Simulation summary

Formula	Symmetry	Case	Functional	Remark	Result	lab value
SrPbF4	R-3m	(11-20) surface, 4.1 Å film	DFT (PBEsol)	-	EA 1.44 eV	-
coloradoite (HgTe)	-	-	DFT (PBEsol)	-	cell volume per atom 34.5 Å³/atom	volume 33.85 Å³/atom (diffraction)
CdZnSSe	#156	Cu_Zn, 1/9 substitution	r2SCAN meta-GGA	doubtful	net magnetic moment of the simulation cell (spin only) 0.473 μ_B; maximum site-projected spin moment 0.147 μ_B	-
Mg₂ZnPAs	#156	Zn_P (q = 0), cell size N_atoms = 30	DFT (PBE)	doubtful	net magnetic moment of the simulation cell (spin only) 0.018 μ_B; maximum site-projected spin moment 0.001 μ_B	-
BiSb (bismuth antimonide)	-	(112̄0) surface slab, around 9 angstroms thick, outermost antimony swapped out for tin	DFT (PBEsol)	-	vacuum work function 4.16 eV	-
Ti₂NbAl₈ intermetallic	#8	-	DFT (PBE)	-	density ρ 3.785 g/cc; nearest-neighbor distance averaged over all atoms 2.733 Å; cell parameter a 9.509 Å; b-axis lattice constant 3.849 Å; lattice constant c 10.00 Å; lattice parameter β (conventional cell) 104.2 °	-
HfTe2	P-3m1	sheet, 1 layer	DFT (PBEsol)	-	vacuum work function 4.76 eV	-
β-Ge₃N₄	-	Nᵢ (q = 0), in the nitrogen-rich limit, using a cell of 42 atoms	AM05	doubtful: it includes the strain energy of another functional's geometry	energy of formation 4.11 eV	-
Si	-	-	GFN1-xTB (tight binding)	-	calculated VBM–CBM gap 0.59 eV	band gap 1.1 eV (diamond structure, 0 K)
CoAu3Cu2Sn6	P-3m1	-	DFT (PBEsol)	-	cell volume per atom 20.0 Å³/atom	-
K₄HfCS₆	#44	(010) surface plane, thickness t = 11.3 Å	DFT (PBEsol)	-	EA 3.19 eV	-
PtNiSi₂ (platinum nickel silicide)	#31	(010) surface plane, thickness t = 10.8 Å	r2SCAN meta-GGA	-	surface energy σ 1.91 J/m^2	-
Mo₃NbS₈ (molybdenum niobium sulfide)	#187	P_S (site 4 of 4), 12.5% P-doped	optB88-vdW	doubtful	mean density of states in a window of roughly ±0.4 eV centred on EF 0.381 states/eV per atom	-
LiMgPdHg intermetallic	#216	-	PET-OMat-S (machine-learned potential)	without LO-TO splitting	highest phonon wavenumber at q = 0 (without LO–TO splitting) 322 cm⁻¹	-
In3AlP3Sb	Aem2	-	DFT (PBEsol)	-	enthalpy of formation -0.23 eV atom⁻¹	-
Zn₂SSe	#160	(112̄0) surface plane, thickness t = 7.8 Å	RPBE	-	EA 3.47 eV	-
W₂C (tungsten carbide)	#60	B_C, 1/8 substitution	DFT-LDA	-	mean density of states in a window of roughly ±0.4 eV centred on EF 0.459 states/eV per atom	-
B1 NaF	-	(001) surface plane, thickness t = 6.9 Å	DFT (PBEsol)	-	ionization potential (IP) 6.80 eV	-
NiH	Fm-3m	(001) surface, 11.2 Å film	PW91	doubtful	mean density of states in a window of roughly ±0.2 eV centred on EF 0.488 states/eV per atom	-
PI₃	#148	-	PBE+D3(BJ)	-	cell volume per atom 35.6 Å³/atom	-
Ag₃Cu₃Sn₂ intermetallic	#6	v_Ag (q = 0) (site 2 of 3), 32-atom supercell, elemental reference states	PET-OMat-S (machine-learned potential)	-	energy of formation 0.13 eV	-
CuPt-ordered InAlP2	R3m	Zn substituting for In, 1 in 7	PBE+D3	doubtful: it includes the strain energy of another functional's geometry	substitution energy E_sub 0.36 eV	-
alpha-MgCl2	R-3m	sheet, 1 layer	PBE+D3(BJ)	-	ionization potential (IP) 8.24 eV	-
WGeSi	#107	Cu_Si, 1/9 substitution	DFT (PBEsol)	-	cell parameter a 3.248 Å; lattice constant c 8.063 Å; average distance from the dopant site to its 10 nearest neighbors 2.659 Å; change in average atomic volume 0.060 %	-